| Crystal | Space group | Case | Functional | Remark | Result | observed |
|---|---|---|---|---|---|---|
| Ge2Ni4PdPt3Si2 | #107 | - | DFT-r2SCAN | - | ΔHf -0.52 eV per atom | - |
| BaCaOSe | #186 | - | DFT-HSE06 | - | average volume per atom 27.6 Å^3/atom | - |
| Al4ScY | #216 | - | N12 | without LO-TO splitting | maximum zone-center phonon frequency (no LO-TO splitting) 432 cm⁻¹ | - |
| LaNaO4V | #129 | - | DFT-PBEsol | not the ground state | ΔHf -2.72 eV per atom | - |
| Al2Ir2Nb3NiZn | #38 | - | DFT-PBEsol | - | minimum optical phonon frequency ω_min at the Γ point (imaginary modes negative) 100.8 cm⁻¹; conduction-electron mean free path at 300 K 4.538 nm | - |
| Ag2S2Se2SnZn | #42 | - | DFT (LDA) | - | average volume per atom 23.2 Å^3/atom | - |
| AlO6Sr2V | #225 | - | DFT-HSE06 | - | computed minimum direct band gap 2.704 eV | - |
| Al2CuISe3 | #8 | P = 8 GPa | DFT-HSE06 | - | computed minimum direct band gap 2.354 eV | - |
| Ta4WMoRu2 | Amm2 | - | DFT-r2SCAN | - | average volume per atom 16.2 Å^3/atom | - |
| Li6OTe2 | P-3m1 | - | PBEsol+D4 | - | bulk elastic modulus 37 GPa | - |
| Zn2SiO4 | Fd-3m | - | r2SCAN+rVV10 | - | average volume per atom 9.6 Å^3/atom | Zn2SiO4 (R-3): volume = 12.46 Å³/atom (diffraction) |
| AlAuNiTi | #216 | - | RPA@r2SCAN | - | ΔHf -0.44 eV per atom | - |
| SrTiF5 | C2/c | at 3 GPa | r2SCANh | - | average volume per atom 14.7 Å^3/atom | - |
| SrMg2Sn2 | I4/mmm | - | DFT-PBEsol | - | average volume per atom 27.6 Å^3/atom | - |
| Cl6NS2Sb | #71 | - | HISS | - | computed minimum direct band gap 3.529 eV | - |
| Ag2Sn | #63 | - | DFT-r2SCAN | - | theoretical density 9.197 g/cm3; average nearest-neighbor distance 2.902 Å; cell length a 8.894 Å; b-axis lattice constant 5.677 Å; lattice parameter c 4.784 Å; avg. NN distance at the Sn site (12 neighbors) 3.113 Å | - |